Computed values

When rhombohedral InBS2 (space group R-3m) is calculated with DFT-r2SCAN, the linear pressure coefficient of E_g is -107 meV/GPa, the calculated band gap volume deformation potential is 2.06 eV, the calculated a_V (lowest direct gap) is 1.89 eV and the B is 19.2 GPa. We ran r2SCAN+rVV10 on Y2Se3 (space group C2/c) and found that its linear pressure coefficient of E_g is -67.3 meV/GPa, its calculated band gap volume deformation potential is 3.26 eV, its calculated a_V (lowest direct gap) is 3.10 eV and its B is 48.5 GPa. We ran DFT-r2SCAN on monoclinic Sr2ScNbO6 (space group C2/m) and found that its linear pressure coefficient of E_g is 16.1 meV/GPa, its calculated band gap volume deformation potential is -2.61 eV, its calculated a_V (lowest direct gap) is -2.90 eV and its B is 162 GPa. When monoclinic CuMg4O5 (space group C2/m) is calculated with DFT-r2SCAN, the linear pressure coefficient of E_g is -16.0 meV/GPa, the calculated band gap volume deformation potential is 2.46 eV, the calculated a_V (lowest direct gap) is 2.07 eV, the d ln M/d ln V is -0.12 and the B is 154 GPa. We ran r2SCAN+rVV10 on monoclinic C7H7ClN2 (space group Cc) and found that its linear pressure coefficient of E_g is -62.6 meV/GPa, its calculated band gap volume deformation potential is 1.01 eV, its calculated a_V (lowest direct gap) is 0.46 eV and its B is 16.1 GPa. We ran DFT-r2SCAN on rhombohedral AgAsF6 (space group R-3) and found that its linear pressure coefficient of E_g is -17.9 meV/GPa, its calculated band gap volume deformation potential is 0.30 eV, its calculated a_V (lowest direct gap) is 0.30 eV and its B is 16.7 GPa. When trigonal CaRh2P2 (space group P3221) is calculated with DFT-r2SCAN, the linear pressure coefficient of E_g is 10.5 meV/GPa, the calculated band gap volume deformation potential is -1.37 eV, the calculated a_V (lowest direct gap) is -0.62 eV and the B is 130 GPa. When Na4GeSe4·14H2O (space group C2) is calculated with r2SCAN+rVV10, the linear pressure coefficient of E_g is 83.2 meV/GPa, the calculated band gap volume deformation potential is -1.90 eV, the calculated a_V (lowest direct gap) is -2.25 eV and the B is 22.8 GPa. When C25H34O3 (space group P1) is calculated with r2SCAN+rVV10, the linear pressure coefficient of E_g is -91.5 meV/GPa, the calculated band gap volume deformation potential is 0.97 eV, the calculated a_V (lowest direct gap) is 1.02 eV and the B is 10.6 GPa. When BaDyCuTe3 (space group Cmcm) is calculated with r2SCAN+rVV10 (remark: 4f levels left out), the linear pressure coefficient of E_g is -49.7 meV/GPa, the calculated band gap volume deformation potential is 2.10 eV, the calculated a_V (lowest direct gap) is 0.87 eV and the B is 42.2 GPa. When trigonal Ba5Ir2O9 (space group P321) is calculated with DFT-r2SCAN, the linear pressure coefficient of E_g is -7.0 meV/GPa, the calculated band gap volume deformation potential is 0.58 eV, the calculated a_V (lowest direct gap) is 0.48 eV and the B is 83.5 GPa. We ran r2SCAN+rVV10 on tetragonal ZnInGaSe4 (space group I-4) and found that its linear pressure coefficient of E_g is 40.0 meV/GPa, its calculated band gap volume deformation potential is -1.74 eV, its calculated a_V (lowest direct gap) is -1.74 eV and its B is 43.6 GPa. When triclinic BaZnP2O7 (space group P-1) is calculated with DFT-r2SCAN, the linear pressure coefficient of E_g is 62.4 meV/GPa, the calculated band gap volume deformation potential is -3.44 eV, the calculated a_V (lowest direct gap) is -3.44 eV and the B is 55.1 GPa. We ran r2SCAN+U on triclinic Co2GeF8 (space group P-1) and found that its linear pressure coefficient of E_g is -8.0 meV/GPa, its calculated band gap volume deformation potential is 0.60 eV, its calculated a_V (lowest direct gap) is 0.57 eV, its d ln M/d ln V is 0.02 and its B is 74.8 GPa. When triclinic CaMoON2 (space group P1) is calculated with DFT-r2SCAN, the linear pressure coefficient of E_g is -30.6 meV/GPa, the calculated band gap volume deformation potential is 3.63 eV and the B is 119 GPa. We ran DFT-r2SCAN on tetragonal CdZn(SCN)4 (space group I-4) and found that its linear pressure coefficient of E_g is -124 meV/GPa, its calculated band gap volume deformation potential is 0.70 eV, its calculated a_V (lowest direct gap) is 1.27 eV and its B is 5.6 GPa. When orthorhombic Ca2TiO4 (space group Pnma) is calculated with DFT-r2SCAN, the linear pressure coefficient of E_g is 21.8 meV/GPa, the calculated band gap volume deformation potential is -1.93 eV, the calculated a_V (lowest direct gap) is -1.96 eV and the B is 88.5 GPa. We ran r2SCAN+rVV10 on C4H10Cu2I2N2 (space group C2/c) and found that its linear pressure coefficient of E_g is -4.9 meV/GPa, its calculated band gap volume deformation potential is 0.07 eV, its calculated a_V (lowest direct gap) is 0.07 eV and its B is 13.9 GPa. When monoclinic Na7Co2O6 (space group Cc) is calculated with r2SCAN+U, the linear pressure coefficient of E_g is -38.7 meV/GPa, the calculated band gap volume deformation potential is 1.87 eV, the calculated a_V (lowest direct gap) is 1.83 eV, the d ln M/d ln V is 0.04 and the B is 48.3 GPa. When monoclinic CoHC5O4 (space group C2/m) is calculated with DFT-r2SCAN, the linear pressure coefficient of E_g is -74.8 meV/GPa, the calculated band gap volume deformation potential is 4.09 eV, the calculated a_V (lowest direct gap) is 4.09 eV, the d ln M/d ln V is -0.02 and the B is 54.7 GPa. We ran DFT-r2SCAN on rhombohedral Y4Ti3SnO14 (space group R-3m) and found that its linear pressure coefficient of E_g is 8.7 meV/GPa, its calculated band gap volume deformation potential is -1.73 eV, its calculated a_V (lowest direct gap) is -1.28 eV and its B is 198 GPa. When orthorhombic CaYbInSe4 (space group Pnma) is calculated with r2SCAN+rVV10, the linear pressure coefficient of E_g is 2.9 meV/GPa, the calculated band gap volume deformation potential is -0.12 eV, the calculated a_V (lowest direct gap) is -0.11 eV, the d ln M/d ln V is 0.04 and the B is 41.7 GPa. We ran r2SCAN+rVV10 on orthorhombic Ba5Ge2Te2 (space group Cmce) and found that its linear pressure coefficient of E_g is -32.8 meV/GPa, its calculated band gap volume deformation potential is 1.05 eV, its calculated a_V (lowest direct gap) is 1.07 eV and its B is 32.0 GPa. We ran DFT-r2SCAN on orthorhombic Mg2OS (space group Pmmn) and found that its linear pressure coefficient of E_g is -9.9 meV/GPa, its calculated band gap volume deformation potential is 0.97 eV, its calculated a_V (lowest direct gap) is 1.10 eV and its B is 98.7 GPa. We ran r2SCAN+rVV10 on orthorhombic BaThBr6 (space group Pmma) and found that its linear pressure coefficient of E_g is 10.4 meV/GPa, its calculated band gap volume deformation potential is -0.29 eV, its calculated a_V (lowest direct gap) is -0.75 eV and its B is 27.8 GPa. We ran r2SCAN+rVV10 on monoclinic KPrSiSe4 (space group P21) (remark: 4f levels left out) and found that its linear pressure coefficient of E_g is -103 meV/GPa, its calculated band gap volume deformation potential is 2.47 eV, its calculated a_V (lowest direct gap) is 1.38 eV and its B is 24.0 GPa. We ran DFT-r2SCAN on post-perovskite NaZnF3 and found that its linear pressure coefficient of E_g is 36.0 meV/GPa, its calculated band gap volume deformation potential is -2.62 eV, its calculated a_V (lowest direct gap) is -2.73 eV and its B is 72.7 GPa. When it is measured, the bulk modulus is 69.88 GPa (synchrotron X-ray diffraction in a diamond anvil cell). We ran r2SCAN+rVV10 on monoclinic Ti3O5(OH)2 (space group C2/m) and found that its linear pressure coefficient of E_g is -13.4 meV/GPa, its calculated band gap volume deformation potential is 0.77 eV, its calculated a_V (lowest direct gap) is 1.00 eV and its B is 57.2 GPa. We ran DFT-r2SCAN on orthorhombic Mg2TaN3 (space group Cmc21) and found that its linear pressure coefficient of E_g is -4.8 meV/GPa, its calculated band gap volume deformation potential is 0.61 eV, its calculated a_V (lowest direct gap) is -0.06 eV and its B is 127 GPa. We ran DFT-r2SCAN on orthorhombic BaV2O6 (space group C222) and found that its linear pressure coefficient of E_g is -16.6 meV/GPa, its calculated band gap volume deformation potential is 0.93 eV, its calculated a_V (lowest direct gap) is 0.67 eV and its B is 56.0 GPa. In the lab, it shows a bulk modulus of 50 GPa (powder X-ray diffraction in a diamond anvil cell below 4 GPa). We ran r2SCAN+U on MgZnV2O6 (space group Cm) and found that its linear pressure coefficient of E_g is -7.1 meV/GPa, its calculated band gap volume deformation potential is 0.66 eV, its calculated a_V (lowest direct gap) is 0.18 eV, its d ln M/d ln V is 0.17 and its B is 92.4 GPa. We ran DFT-r2SCAN on orthorhombic NaIn3S5 (space group Pbam) and found that its linear pressure coefficient of E_g is 58.4 meV/GPa, its calculated band gap volume deformation potential is -3.33 eV, its calculated a_V (lowest direct gap) is -3.73 eV and its B is 57.0 GPa.